Simulation summary

[GGA-PBEsol] rhombohedral BFO: volume = 12.1 Å³ per atom [expt.: volume 12.47 Å³/atom (295 K, diffraction)]
[AM05] Heusler Fe₂VSn: volume = 12.9 Å³ per atom [expt.: volume 13.23 Å³/atom (diffraction)]
[PBE+D3] TaCl4 (C2/m): volume = 24.7 Å³ per atom [expt.: volume 24.57 Å³/atom (diffraction)]
[r²SCANh] Li₂Pt₃B (P4₃32, #212): volume = 12.9 Å³ per atom [expt.: volume 12.84 Å³/atom (diffraction)]
[rev-vdW-DF2] boron carbide (Cm, #8): volume = 7.2 Å³ per atom
[r²SCAN+D3] A-type lanthanum(III) oxide: volume = 16.3 Å³ per atom [expt.: La2O3 (Ia-3): volume 18.62 Å³/atom (diffraction)]
[revPBE] Pt₂Al₃ (P3̄m1, #164): volume = 16.5 Å³ per atom
[GGA-PBEsol] iron digermanide (I4/mcm, #140): volume = 13.8 Å³ per atom
[r²SCAN+rVV10] CeCo3B2 (P6/mmm): volume = 10.9 Å³ per atom [expt.: volume 11.23 Å³/atom (diffraction)]
[optB88-vdW] Ag₂MoI₄O₁₄ (C2/c, #15): volume = 14.7 Å³ per atom [expt.: volume 14.80 Å³/atom (293 K, diffraction)]
[B3LYP] Heusler Pd₂TiSn: volume = 17.2 Å³ per atom
[DFT-LDA] alpha-antimony(III,V) oxide: volume = 12.6 Å³ per atom [expt.: volume 12.90 Å³/atom (diffraction)]
[optB86b-vdW] BaHgS₂ (Pmc2₁, #26): volume = 27.7 Å³ per atom [expt.: volume 27.86 Å³/atom (296 K, diffraction)]
[HSE06+D3] cyanospinel potassium tetracyanocadmate: volume = 23.7 Å³ per atom [expt.: volume 24.06 Å³/atom (diffraction)]
[optB88-vdW] Heusler Ni₂HfAl: volume = 14.0 Å³ per atom
[B3LYP] CrB-type scandium monosilicide (Cmcm, #63): volume = 18.4 Å³ per atom